Simulation summary

Task: estimate the r2SCAN meta-GGA result for Cd3 Hg1 Se3 Te1 (P3m1) (remark: doubtful: the gap is so narrow that the bands may be crossed or inverted).
Answer: computed bandgap 0.09 eV

Q: What does DFT (PBEsol) give for Co7 Nb3 Pt1 Ti1 (R3m)?
A: The D(E) averaged from about 0.4 eV below to about 0.4 eV above EF is 1.380 states/eV per atom.

Q: What does r2SCAN+rVV10 give for Cl1 H1 (Pm-3m) (at p = 1.5 GPa)?
A: The ρ is 2.477 g/cc, the average nearest-neighbor distance is 2.513 angstrom and the smallest separation between any hydrogen atom and another atom is 2.513 angstrom.
In experiments on Cl1 H1 (β, Fm-3m) at ambient pressure, the density is 1.47 g/cm³ (107 K).

Q: What does r2SCAN meta-GGA give for Al1 Ni6 Te2 (I4mm)?
A: The D(E) averaged from about 0.2 eV below to about 0.2 eV above EF is 0.588 states/eV per atom.

Task: estimate the PET-MAD-S 1.6 (machine-learned potential) result for Pd1 Si2 Zr2 (Immm) (under uniaxial strain of +3% in the [010] direction).
Answer: atomic volume 17.1 Å3/atom

Task: estimate the DFT (PBEsol) result for Ti3Se4 (C2/m) (at 4 GPa) (remark: doubtful).
Answer: maximum local spin moment 0.000 μ_B

Q: What does r2SCAN+D3(BJ) give for thortveitite-type In2Ge2O7 (C2/m)?
A: The computed Eg (direct) is 2.696 eV.
Experiment gives it a band gap of 4.43 eV.

Q: What does r2SCAN meta-GGA give for Al1 As4 Ga2 In1 (Pm) (+1.5% axial strain along [100] at fixed cross-section)?
A: The computed Eg (direct) is 0.513 eV.

Q: What does DFT (PBEsol) give for Au3 Mg1 (I4/mmm)?
A: The D(E) averaged from about 0.2 eV below to about 0.2 eV above EF is 0.298 states/eV per atom and the Fermi velocity averaged over the Fermi surface is 11.35 10⁵ m/s.

Q: What does HSE06 hybrid DFT give for Cs1 Gd4 Rb3 S8 (R-3m)?
A: The single-crystal elastic constant C33 is 77.57 GPa, the single-crystal elastic constant C44 is 23.78 GPa, the maximum local spin moment is 7.019 μ_B, the ν_VRH is 0.246, the longitudinal wave velocity of the polycrystalline aggregate is 4.116 km s⁻¹ and the transverse sound velocity vt of the polycrystalline aggregate is 2.389 km s⁻¹.

Q: What does DFT-LDA give for As2 Nb1 (Pa-3)?
A: The D(E) averaged from about 0.4 eV below to about 0.4 eV above EF is 1.314 states/eV per atom.

Q: What does r2SCAN meta-GGA give for Ti2Fe3Al (P4/mmm) (+3% uniaxial strain along [001], other dimensions held)?
A: The average nearest-neighbor distance is 2.528 angstrom, the minimum first-shell distance around Al is 2.544 angstrom and the largest Al–ligand distance in the first coordination shell is 2.932 angstrom.

Q: What does SCAN give for Ag3 Ba2 Li1 Sn4 (P-4m2)?
A: The D(E) averaged from about 0.2 eV below to about 0.2 eV above EF is 0.509 states/eV per atom.

Task: estimate the TPSSh result for Mg1 Pb3 S4 (C2/m) (+1% (001) biaxial strain).
Answer: computed bandgap 1.31 eV

Task: estimate the HSE06 hybrid DFT result for Cs1 Nb1 O3 (R3m).
Answer: ρ 5.887 g/cc, average nearest-neighbor distance 2.052 angstrom, unit-cell parameter a 6.002 angstrom, lattice constant c 7.426 angstrom and mean bond length between the Cs site and its 12 nearest neighbours 3.019 angstrom

Task: estimate the MS0 result for Au2NiSn (R3m) (+5.4% shear strain between [1-100] and [0001]).
Answer: computed bandgap 0.00 eV

Task: estimate the EAM (force field) result for Cu2 Ni1 Ta1 Ti1 (P4/nmm) (-1.2% (110) biaxial strain) (remark: doubtful: it relaxed to a cell whose proportions differ from the given one's by over 8%).
Answer: atomic volume 13.9 Å3/atom

Task: estimate the HSE06+BSE result for hexagonal close-packed Ar.
Answer: binding energy of the first direct exciton 2.438 eV, EX (lowest bright state) 7.762 eV and n(589 nm) with excitonic effects 1.384
Experiment gives Ar (solid, Fm-3m) an exciton binding energy of 2.36 eV (depends on the exciton model applied) and a refractive index of 1.291 (at 589 nm, 20 K).

Q: What does revTPSS give for cubic antiperovskite Sr3SiO (Pm-3m)?
A: The atomic volume is 25.7 Å3/atom.
As measured, Sr3SiO (Pnma) has a volume of 25.54 Å³/atom (diffraction).

Task: estimate the r2SCAN meta-GGA result for Cd1 Mn1 Te2 (Cm) (+1% (001) biaxial strain).
Answer: net spin moment 0.00 μB per atom

Task: estimate the r2SCAN-L result for Cu4 In3 Ni4 Pd1 (P3m1) (remark: doubtful: it includes the strain energy of another functional's geometry).
Answer: ΔEf -0.02 eV atom⁻¹

Task: estimate the r2SCAN meta-GGA result for Zn4STe3 (P3m1).
Answer: reciprocal of the direction-averaged inverse hole effective mass 0.289 m0

Q: What does TM give for Hf1 Hg1 Ni4 (F-43m)?
A: The ΔEf is -0.36 eV atom⁻¹.

Q: What does optB88-vdW give for Pd2Bi (Cmc21)?
A: The D(E) averaged from about 0.4 eV below to about 0.4 eV above EF is 0.378 states/eV per atom.

Q: What does TPSSh give for O2 Sr1 (Pnma) (-0.8% (001) biaxial strain)?
A: The computed bandgap is 4.03 eV.

Q: What does HSE06 hybrid DFT give for UAgSb2 (P4/nmm)?
A: The net spin moment is 0.70 μB per atom.

Q: What does WC give for Ca2MgTe3 (Immm)?
A: The ΔEf is -1.37 eV atom⁻¹.

Q: What does r2SCAN meta-GGA give for Co1 Rh1 Ti1 Tl1 (I-4m2) (keeping the TiRhCoCd lattice)?
A: The incompressibility is 223 GPa.

Q: What does r2SCAN meta-GGA give for Ni3 Pd1 Pt1 Zr1 (Cc)?
A: The D(E) averaged from about 0.4 eV below to about 0.4 eV above EF is 0.930 states/eV per atom and the relative energy vs. R3m ordering is -3.917 meV per atom.

Q: What does r2SCAN meta-GGA give for Sc2NiVO6 (R3) (remark: doubtful)?
A: The maximum local spin moment is 1.625 μ_B.

Task: estimate the SOGGA11 result for Co2B (I4/mcm).
Answer: D(E) averaged from about 0.2 eV below to about 0.2 eV above EF 1.147 states/eV per atom, spin polarization near the Fermi level -51.96 % and maximum local spin moment 1.020 μ_B
Experiment gives it an ordered moment of 0.8 μB (tetragonal CuAl2-type, for Co).

Q: What does HSE06+D3(BJ) give for C4H6N4O3S2 (P-1) (-1% (100) biaxial strain) (remark: doubtful)?
A: The reciprocal of the direction-averaged inverse hole effective mass is 6.734 m0.